Computed values

1. VPtO4 (Cmmm, no. 65): r²SCAN+U cell volume per atom 10.4 Å³/atom
2. Ta3B2C (Cmmm, no. 65): r2SCAN cell volume per atom 11.4 Å³/atom
3. SnBa3Te4 (Pmm2, no. 25): r2SCAN cell volume per atom 42.0 Å³/atom
4. Co3Ir (P63/mmc): OFR2 cell volume per atom 11.4 Å³/atom
5. Ag2Mn (I4/mmm, no. 139): r2SCAN cell volume per atom 16.7 Å³/atom
6. Ga2Zn6Sb4Te5 (P21, no. 4): r²SCAN+rVV10 cell volume per atom 29.1 Å³/atom
7. GaRu4TaTiGe (P4/mmm, no. 123): HSE06 cell volume per atom 14.0 Å³/atom
8. Tb2BaS4 (Pnma, no. 62): r²SCAN+rVV10 cell volume per atom 25.6 Å³/atom
9. ZrNb2 (P4/nmm): r²SCAN+D4 cell volume per atom 19.6 Å³/atom
10. PdNdSb2 (P4/nmm, no. 129): r2SCAN cell volume per atom 24.9 Å³/atom; vs experiment: volume 23.91 Å³/atom (diffraction)
11. PtNiS2 (P42/m, no. 84): r2SCAN cell volume per atom 15.9 Å³/atom
12. Cu2ZnTi2Ta2O12 (P1): r²SCAN+U cell volume per atom 11.1 Å³/atom
13. Au2Pd5O8 (P41212, no. 92): PBEsol cell volume per atom 13.0 Å³/atom
14. Al6MgLi (Fm-3m, no. 225): PBEsol cell volume per atom 16.8 Å³/atom
15. Th2GeO6 (Ccce): HSE06 cell volume per atom 13.2 Å³/atom
16. Hf8O15 (P1, no. 1): r2SCAN cell volume per atom 12.0 Å³/atom
17. Nb4Ga2O13 (C2/m, no. 12): r2SCAN cell volume per atom 13.0 Å³/atom
18. MgBe4Se4S (R3m): r²SCAN+rVV10 cell volume per atom 18.1 Å³/atom
19. Sn2ZnCdCu4S8 (P-42m, no. 111): r2SCAN cell volume per atom 20.5 Å³/atom
20. Ge3Sb4 (R-3m, no. 166): rev-vdW-DF2 cell volume per atom 25.6 Å³/atom
21. Mn2Cr6Li21Si16H2F17 (I4/mmm, no. 139): r2SCAN cell volume per atom 9.8 Å³/atom
22. monoclinic tridymite (SiO2) (Cc): r2SCAN cell volume per atom 14.8 Å³/atom; vs experiment: volume 14.74 Å³/atom (298 K, diffraction)
23. GaZnGeN3 (Cm, no. 8): r2SCAN cell volume per atom 11.4 Å³/atom
24. Sn2Rh3Sb (P-62m, no. 189): r2SCAN cell volume per atom 19.6 Å³/atom